Calculated properties

MgTiCo6C2 in No. 123, +2% strain along [100], no Poisson relaxation / DFT-r2SCAN / energy relative to the unstrained cell 5.386 meV/atom / uniaxial stress, positive in tension 7.987 GPa
HfZrTi2N4 in No. 47, -0.8% isotropic strain within the (010) plane / DFT-PBE / volume 11 Å³/atom
Hf2ZrSiO8 in No. 119, +1.5% isotropic strain within the (001) plane / vdW-DF-cx / mean electron mass 0.60 m_e
CdCu2 in No. 139 / PW91 / density of states within about 0.2 eV of the Fermi level 0.294 states/eV per atom
CSi5 in No. 156 / DFT-r2SCAN (remark: doubtful: it includes the strain energy of another functional's geometry) / energy of formation 0.3 eV/atom
Pb2ZrTiO6 (lead zirconate titanate 50/50) in No. 123 / SevenNet-0 (machine-learned potential) (remark: without LO-TO splitting) / top optical phonon 713 cm-1
MgTiGeO5 in Amm2, +4.5% biaxial strain in the (100) plane / HSEsol / theoretical smallest direct gap 3.965 eV
Ge2NI in Pmn21 / DFT (LDA) / theoretical smallest direct gap 0.956 eV
GaNbO4 (gallium orthoniobate) in No. 26 / SevenNet-0 (machine-learned potential) / bulk modulus 35 GPa
LiZnPS4 (lithium zinc thiophosphate) in No. 82, under 2 GPa / PET-OMat-S (machine-learned potential) / lowest optical phonon at the zone centre (negative if imaginary) 86.05 cm⁻¹
AgInSe2 (AISe) in No. 166, +1.6% [1-100] uniaxial strain / DFT-PBEsol / volume 22 Å³/atom; vs experimental value: unstrained AgInSe2 (I-42d): volume = 27.27 Å³/atom (diffraction)
AlB2-type tantalum diboride / DFT (LDA) (remark: without LO-TO splitting) / top optical phonon 836 cm-1